Calculated properties

Crystal, Space group, System, experimental value, Theory, Result
VAlO3, R3c, moments aligned ferromagnetically, -, PBE, unit-cell parameter a 4.947 Å; c 13.46 Å; density 4.396 g/cm3; mean distance to the closest neighbouring atom 1.900 Å
MnP-type FeP, -, +3% biaxial strain parallel to (010), "FeP (orthorhombic MnP-type, Pnma): a = 5.203, b = 3.108, c = 5.802 Å (Pnma setting, powder X-ray diffraction, on the paper's own axes); unstrained FeP (Pnma): density 6.24 g/cm³ (X-ray)", PBEsol, unit-cell parameter a 5.256 Å; b-axis lattice constant 2.929 Å; c 5.887 Å; density 6.364 g/cm3; mean distance to the closest neighbouring atom 2.241 Å; minimum first-shell coordination distance d_min of P 2.241 Å
Ag2ZnC4N4S4, C2/c, -, -, PBEsol, unit-cell parameter a 19.47 Å; b-axis lattice constant 7.781 Å; c 7.977 Å; density 2.833 g/cm3; mean distance to the closest neighbouring atom 1.527 Å; conventional unit cell angle β 95.11 deg
Ag2CuAl, P3m1, -, -, PBEsol, unit-cell parameter a 2.830 Å; c 8.670 Å; density 8.457 g/cm3; mean distance to the closest neighbouring atom 2.620 Å; minimum first-shell coordination distance d_min of Cu 2.520 Å; largest Cu–ligand distance in the first coordination shell 2.830 Å
Mg4SSe3, R3m, -, -, PBE, unit-cell parameter a 4.184 Å; c 41.06 Å; density 2.930 g/cm3; mean distance to the closest neighbouring atom 2.543 Å
NbW2MoSe8, Imm2, -, -, PBE+D3(BJ), unit-cell parameter a 3.317 Å; b-axis lattice constant 25.24 Å; c 5.748 Å; density 8.203 g/cm3; mean distance to the closest neighbouring atom 2.542 Å; minimum first-shell coordination distance d_min of Nb 2.564 Å
Cs2Na3CoO4, Ibam, -, -, PBE+U, unit-cell parameter a 5.668 Å; b-axis lattice constant 11.19 Å; c 12.25 Å
Sr2ZrSnO6, P4/mmm, -, -, PBE, unit-cell parameter a 4.156 Å; c 8.242 Å; density 5.614 g/cm3; mean distance to the closest neighbouring atom 2.231 Å; minimum first-shell coordination distance d_min of Sn 2.040 Å; largest Sn–ligand distance in the first coordination shell 2.078 Å